Simulation summary

Within PBEsol+DMFT at 600 K, paramagnetic, Mn7Sr7O19 (space group P2/m) (double counting: following, kelvin: 600) is found to have a paramagnetic DFT+DMFT gap of 1.2 eV, a DMFT long-time local moment along one axis in the paramagnetic state, maximum over sites of 3.8 Bohr magnetons and a largest instantaneous local magnetic moment along one axis from DMFT of 3.93 Bohr magnetons. Within PBEsol+DMFT at 600 K, paramagnetic, BeMnF4 (space group I41/amd) (double counting: following, kelvin: 600) is found to have a paramagnetic DFT+DMFT gap of 8.2 eV, a DMFT long-time local moment along one axis in the paramagnetic state, maximum over sites of 4.9 Bohr magnetons and a largest instantaneous local magnetic moment along one axis from DMFT of 4.94 Bohr magnetons. MoCrSr2O6 (space group I4/m) (double counting: following, kelvin: 600) was studied in PBEsol+DMFT at 600 K, paramagnetic, where its paramagnetic DFT+DMFT gap equals 0.0 eV, its DMFT long-time local moment along one axis in the paramagnetic state, maximum over sites equals 2.7 Bohr magnetons and its largest instantaneous local magnetic moment along one axis from DMFT equals 2.94 Bohr magnetons. Within PBEsol+DMFT at 600 K, paramagnetic, LiMgNiTeO6 (space group P1) (double counting: following, kelvin: 600) is found to have a paramagnetic DFT+DMFT gap of 0.3 eV, a DMFT long-time local moment along one axis in the paramagnetic state, maximum over sites of 1.0 Bohr magnetons and a largest instantaneous local magnetic moment along one axis from DMFT of 1.34 Bohr magnetons. Within PBEsol+DMFT at 600 K, paramagnetic, MnBeSiO4 (space group I-4) (double counting: following, kelvin: 600) is found to have a paramagnetic DFT+DMFT gap of 5.6 eV, a DMFT long-time local moment along one axis in the paramagnetic state, maximum over sites of 4.9 Bohr magnetons and a largest instantaneous local magnetic moment along one axis from DMFT of 4.88 Bohr magnetons. Within PBEsol+DMFT at 600 K, paramagnetic, MnB2O4 (space group I-4) (double counting: following, kelvin: 600) is found to have a paramagnetic DFT+DMFT gap of 6.4 eV, a DMFT long-time local moment along one axis in the paramagnetic state, maximum over sites of 4.9 Bohr magnetons and a largest instantaneous local magnetic moment along one axis from DMFT of 4.88 Bohr magnetons. Within PBEsol+DMFT at 600 K, paramagnetic, Mn2GeO4 (space group Pnma) (double counting: following, kelvin: 600) is found to have a paramagnetic DFT+DMFT gap of 3.1 eV, a DMFT long-time local moment along one axis in the paramagnetic state, maximum over sites of 4.9 Bohr magnetons and a largest instantaneous local magnetic moment along one axis from DMFT of 4.88 Bohr magnetons. As measured, MnO (Fm-3m) has a band gap of 3.6 eV. NiAs-type MnO (double counting: following, kelvin: 600) was studied in PBEsol+DMFT at 600 K, paramagnetic, where its paramagnetic DFT+DMFT gap equals 3.2 eV, its DMFT long-time local moment along one axis in the paramagnetic state, maximum over sites equals 4.8 Bohr magnetons and its largest instantaneous local magnetic moment along one axis from DMFT equals 4.85 Bohr magnetons. Within PBEsol+DMFT at 600 K, paramagnetic, Li2FeGeO4 (space group Pmn21) (double counting: following, kelvin: 600) is found to have a paramagnetic DFT+DMFT gap of 2.6 eV, a DMFT long-time local moment along one axis in the paramagnetic state, maximum over sites of 3.9 Bohr magnetons and a largest instantaneous local magnetic moment along one axis from DMFT of 3.87 Bohr magnetons. RuCoSr2O6 (space group C2/m) (double counting: following, kelvin: 600) was studied in PBEsol+DMFT at 600 K, paramagnetic, where its paramagnetic DFT+DMFT gap equals 0.6 eV, its DMFT long-time local moment along one axis in the paramagnetic state, maximum over sites equals 3.6 Bohr magnetons and its largest instantaneous local magnetic moment along one axis from DMFT equals 3.70 Bohr magnetons. VMnMgSe3 (space group P3m1) (double counting: following, kelvin: 600) was studied in PBEsol+DMFT at 600 K, paramagnetic, where its paramagnetic DFT+DMFT gap equals 1.7 eV, its DMFT long-time local moment along one axis in the paramagnetic state, maximum over sites equals 4.8 Bohr magnetons and its largest instantaneous local magnetic moment along one axis from DMFT equals 4.82 Bohr magnetons. Ti2Pr2O3Se2 (space group I4/mmm) (double counting: following, kelvin: 600) was studied in PBEsol+DMFT at 600 K, paramagnetic (remark: 4f levels left out; 4f moments left out), where its paramagnetic DFT+DMFT gap equals 0.0 eV, its m*/m_band (DMFT) equals 1.9, its Sommerfeld coefficient γ per formula unit from DMFT equals 19.3 mJ/(mol K²), its DMFT long-time local moment along one axis in the paramagnetic state, maximum over sites equals 0.7 Bohr magnetons and its largest instantaneous local magnetic moment along one axis from DMFT equals 1.64 Bohr magnetons.